{"compound": "Al1 Ge1 Se3", "space_group": "P-31m, no. 162", "method": "r2SCAN+rVV10", "computed minimum direct band gap [eV]": 2.03}
{"compound": "Ta3 Tc1", "space_group": "P4/mmm, no. 123", "method": "r2SCAN", "remark": "54% if the elements aren't told apart", "area fraction of the dominant facet family in the Wulff shape [%]": 39}
{"compound": "Y3AlO", "space_group": "Pm-3m", "method": "r2SCAN+rVV10", "D_calc [g/cm3]": 4.93, "decomposition energy (negative if stable) [meV/atom]": -3, "cohesive energy [eV atom⁻¹]": 5.44, "density of states at the Fermi level [per eV per atom]": 0.56}
{"compound": "Be1 Hg2 Te3", "space_group": "Cmc21, no. 36", "system": "La at the Hg position", "method": "a hydrogen-like model (on r2SCAN's band mass)", "remark": "a hydrogen-like estimate", "HSE06 depth of the defect's deepest level from the nearer band edge [eV]": 0.00, "La donor level below the conduction band minimum (HSE06) [eV]": 0.00}
{"compound": "Ga3 Ir1", "space_group": "P42/mnm, no. 136", "method": "r2SCANh", "computed band gap Eg [eV]": 0.41}
{"compound": "CaZrV2O8", "space_group": "I-4m2", "method": "PBE0", "computed band gap Eg [eV]": 4.83}
{"compound": "B10 Ni19 Y3", "space_group": "C2/m, no. 12", "system": "(001) face, non-spin-polarized", "method": "r2SCAN", "surface energy [J/m2]": 2.35}
{"compound": "chalcopyrite AgGaTe2", "lab value": "bulk modulus = 41.21 GPa (powder)", "method": "r2SCAN", "bulk modulus B0 [GPa]": 46}
{"compound": "HgSnAs2", "space_group": "I-42d", "system": "neutral Sn vacancy, Sn-rich", "method": "r2SCAN+rVV10", "E_f [eV]": 1.62}
{"compound": "Ca3Al3N5", "space_group": "P-1", "system": "neutral N vacancy", "method": "r2SCAN", "ΔM_tot per vacancy [μ_B]": 1}
{"compound": "C2 Hf4 Si1", "space_group": "Cmcm, no. 63", "method": "r2SCAN+rVV10", "bulk modulus B0 [GPa]": 188}
{"compound": "AlCrW2O8", "space_group": "P2/c", "method": "r2SCAN+U", "D_calc [g/cm3]": 7.74, "decomposition energy (negative if stable) [meV/atom]": 48}
{"compound": "beta-LuAlB4", "method": "r2SCAN+rVV10", "elastic shear modulus [GPa]": 164, "Young modulus [GPa]": 382}
{"compound": "Tl2Mg(CO3)2", "space_group": "R-3", "method": "DD-RSH-CAM", "computed DD-RSH-CAM band gap [eV]": 4.62}
{"compound": "Ge6 Ru7 Th4", "space_group": "Im-3m, no. 229", "method": "HSE06", "computed band gap Eg [eV]": 0.00}
{"compound": "Hf1 N1 Zr1", "space_group": "P3m1, no. 156", "system": "(10-11) face", "method": "r2SCAN", "ΔE_ads of undissociated H2O at the r²SCAN level [eV]": -0.75}
{"compound": "Al1 S1", "space_group": "R3m, no. 160", "system": "F at an interstitial site", "method": "the study of a defect (r2SCAN+rVV10, against HSE06's band edges)", "defect formation enthalpy at mid-gap EF under the growth conditions most favourable to the defect [eV]": 0.22, "midgap interstitial formation energy E_form relative to the elemental phase [eV]": -4.99}
{"compound": "Cd1 Cu2 Se3 Si1 Te1", "space_group": "Cm, no. 8", "method": "r2SCAN", "heat of formation [eV atom⁻¹]": -0.40}
{"compound": "YMoO3", "space_group": "Pnma", "system": "bands: r2scan", "method": "r2SCAN", "energy width W of the d bands nearest the Fermi level [eV]": 2.22, "largest hopping integral in the frontier d bands [eV]": 0.292, "energy spread of the frontier d-orbital levels [eV]": 0.23}
{"compound": "antifluorite Li2Se", "space_group": "Fm-3m, no. 225", "method": "r2SCAN+rVV10", "total magnetic moment per atom [Bohr magnetons per atom]": 0.00}
{"compound": "Au5 Ba1", "space_group": "P6/mmm, no. 191", "lab value": "volume = 21.23 Å³/atom (diffraction)", "method": "r2SCAN+rVV10", "average volume per atom [Å³ per atom]": 21.8}
{"compound": "CaCu5-type LaCu5", "space_group": "P6/mmm", "method": "r2SCAN", "elastic shear modulus [GPa]": 32, "Young modulus [GPa]": 87}
{"compound": "CaZr4Se8", "space_group": "R-3m", "method": "r2SCAN", "average volume per atom [Å³ per atom]": 26.6}
{"compound": "In1 Sm5 Zn4", "space_group": "P4/mmm, no. 123", "system": "(111) face", "method": "r2SCAN", "surface energy [J/m2]": 1.06}